Be4TeSe3 (Pmn21) was studied in r²SCAN, where its net magnetic moment μ equals 0.00 μ_B/atom.

Ni11Ru11Al20Te2 (P-4m2) was studied in r²SCAN (remark: the magnetic order is undecided), where its highest magnetic moment on any atom equals 0.27 Bohr magnetons, its μ_0M_s equals 0.00 T, its abs(P(EF)) equals 0.00 % and its ferromagnetic stabilization energy relative to the lowest competing magnetic order equals 0.0 meV per magnetic atom.

Within r2SCAN+U, CaNi₃O₆ (#148) is found to have a density ρ of 4.43 g/cm³ and a formation energy with respect to competing phases of 11 meV per atom.

Within r²SCAN, NiPt₂ (#194) is found to have a shear modulus G of 81 GPa and an E of 218 GPa.

MgTi2ON2 (I4/mmm) was studied in r²SCAN, where its surface energy of the most stable facet and termination equals 1.11 J/m2 and its Φ (lowest-energy face, lowest-energy termination) equals 1.54 eV.

Within r²SCAN, Ga₅Mn₃Ni₈ (#221) is found to have a volume per atom of 12.0 A^3/atom.

the magnesium molybdate(011) surface (#63) was studied in r²SCAN, where its specific surface energy equals 0.50 J/m2.

Within r²SCAN, Ag2ZnCl4 (Pnma) is found to have a volume per atom of 24.1 A^3/atom.

Within r²SCAN, zinc molybdate (#63) is found to have a volume per atom of 13.0 A^3/atom. When ZnMoO4 (P-1) is measured, the volume is 14.27 Å³/atom (diffraction).

Within r2SCAN+rVV10, lithium nitrate (#212) is found to have a net magnetic moment μ of 0.00 μ_B/atom.

Within r2SCAN+rVV10, GeTa2O6 (C2/c) is found to have a volume per atom of 12.6 A^3/atom.

Within HSE, As₂STe₂ (#166) is found to have a calculated lowest direct bandgap of 0.95 eV.

Within optB86b-vdW, BiGeTe₃ (#148) is found to have a density ρ of 6.59 g/cm³ and a formation energy with respect to competing phases of 9 meV per atom.

Mg₃N₁₀Na₂W₅ (#160) was studied in r²SCAN, where its heat of formation equals -0.88 eV per atom.

Within r²SCAN, AlSi2C2N (P63mc) is found to have a heat of formation of -0.71 eV per atom.

Within the study of a defect in HSE06 (with r2SCAN+rVV10's lattice and size correction), interstitial H (Hᵢ) in O₁₃Te₅Y₂ (#2) is found to have a HSE06 acceptor ionisation energy of the defect, measured from the top of the valence band of 3.07 eV, a HSE06 trap depth of the deepest defect level, relative to the nearest band edge of 1.21 eV, a depth of the hydrogen interstitial donor level below the conduction band edge, from HSE06 of 1.21 eV and an E_f(H_i⁺, EF = E_VBM) from HSE06 referenced to H₂(g) of -1.88 eV.

Within r²SCAN, GaO₅Re (#82) is found to have a shear modulus G of 28 GPa and an E of 63 GPa.

Within r2SCAN+rVV10, As₃B₄S₄ (#147) is found to have a density ρ of 3.43 g/cm³, a formation energy with respect to competing phases of 10 meV per atom and a cohesive energy of the solid of 4.59 eV per atom.

the dicobalt phosphide(110) surface (#225) was studied in r²SCAN, where its H₂O adsorption energy ΔE_ads in the molecular state from r2SCAN equals -0.58 eV.

Within r²SCAN, CrV₂W (#225) is found to have a density ρ of 10.25 g/cm³, a formation energy with respect to competing phases of 65 meV per atom, a cohesive energy of the solid of 5.18 eV per atom and an electronic DOS g(EF) of 0.70 per eV per atom.

InAlO3 (P63/mmc) was studied in r²SCAN, where its density ρ equals 5.80 g/cm³, its formation energy with respect to competing phases equals 32 meV per atom and its cohesive energy of the solid equals 5.45 eV per atom.

the Mg₃O₁₂Si₄(100) surface (#9) was studied in r2SCAN+rVV10 (remark: may be polar), where its specific surface energy equals 1.68 J/m2.

Ba2Sr2Ti2Nb4O13 (Fmm2) was studied in r²SCAN, where its calculated band gap Eg equals 0.00 eV.

Within r²SCAN, Pd8AuZn2 (C2/m) is found to have a shear modulus G of 47 GPa and an E of 129 GPa.

CsNbO₆Te (#149) was studied in r²SCAN, where its B0 equals 53 GPa.

the NaNbS₆(001) surface (#9) was studied in r2SCAN+rVV10 (remark: perhaps lowered by a distortion), where its specific surface energy equals 0.27 J/m2.

Within r2SCAN+rVV10, uranyl sulfate (#2) is found to have a volume per atom of 14.3 A^3/atom. Measurements on UO2(SO4) (P21/c) find a volume of 15.08 Å³/atom (diffraction).

The (010) surface of NdSm2Ta3O12 (P2/c) was studied in r²SCAN (remark: 4f levels left out), where its electron affinity (semilocal DFT) equals 3.09 eV and its ionisation energy I at the semilocal level equals 7.60 eV.

Within r2SCAN+rVV10, interstitial H in TbYB4 (P6/mmm) (remark: 4f moments left out) is found to have a ΔM_tot of the cell on adding one H atom of 0.00 Bohr magnetons.

K5In(CN2)3 (P1) was studied in r2SCAN+rVV10, where its net magnetic moment μ equals 0.00 μ_B/atom.

Within r²SCAN, the (20-23) surface of TiBeGe (P63/mmc) is found to have a specific surface energy of 1.77 J/m2.

Co₅Si₉Th₈ (#38) was studied in r²SCAN (remark: the magnetic order is undecided), where its net magnetic moment μ equals 0.01 μ_B/atom.